Computed values

HSE06 gives Sc2TeO6 in P312 a V/N of 11.8 Å³/atom. r²SCAN predicts that YbThC2H2 in Cm has a V/N of 14.0 Å³/atom. r2SCAN+rVV10 gives LiTlTe in Pnma a V/N of 27.1 Å³/atom. In the lab, TlFeSe2 (C2/m) shows a volume of 25.75 Å³/atom (diffraction). r²SCAN predicts that TlFeSe2 in C2/m has a V/N of 27.2 Å³/atom. r2SCAN+rVV10 predicts that CuPH2 in P4222 has a V/N of 12.8 Å³/atom. r²SCAN predicts that InNbF6 in R-3 has a V/N of 16.2 Å³/atom. r²SCAN predicts that Sr3SnTe4 in I4/mmm has a V/N of 36.5 Å³/atom. r2SCAN+rVV10 gives La3Th in P4/mmm a V/N of 34.5 Å³/atom.